Simulation summary

In2PAs (P3m1), neutral P vacancy, 36-atom cell
functional: HSE03
remark: doubtful
total spin moment ms of the cell: 0.999 Bohr magnetons

Ge1 Te4 Y5 (#87)
functional: PBEsol
remark: without LO-TO splitting
highest optical phonon frequency at Γ: 211 cm-1

lacunar spinel V₄AlS₈ (#216), O(S) (3-fold site), x_O = 12.5%
functional: r2SCAN
remark: doubtful
total spin moment ms of the cell: 4.999 Bohr magnetons
largest atomic spin magnetic moment: 1.393 Bohr magnetons

elpasolite Rb₂NaCrF₆
functional: HSE06
V/N: 15.2 Å³/atom
measured: volume = 14.91 Å³/atom (diffraction)